In experiments on H2SO4 (C2/c) at ambient pressure, the volume is 11.15 Å³/atom (diffraction). r²SCAN+D3(BJ) gives sulphuric acid (space group C2/c) (at p = 3 GPa) an atomic volume of 9 Å³ per atom. rVV10 predicts that Hf2SSe2Te (space group P3m1) (-0.75% strain applied along the [11-20] axis) has an atomic volume of 26 Å³ per atom. GGA-PBEsol predicts that AuScSe2 (space group R3m) has an atomic volume of 23 Å³ per atom. PET-OMat-S (machine-learned potential) gives Sn4Fe (space group I4/mmm) an atomic volume of 24 Å³ per atom. HSE06+D3(BJ) gives Bi3ScS3Te3 (space group Pm) an atomic volume of 27 Å³ per atom. GFN1-xTB (tight binding) gives In2Ga4PAs5 (space group Pmm2) (-1.2% uniaxial strain along [001]) an atomic volume of 24 Å³ per atom. PBEsol+D3(BJ) gives Cs2SrMg2S4 (space group C2/m) an atomic volume of 27 Å³ per atom. GGA-PBEsol gives ordered Sn0.5Ge1.5C (space group P3m1) an atomic volume of 17 Å³ per atom.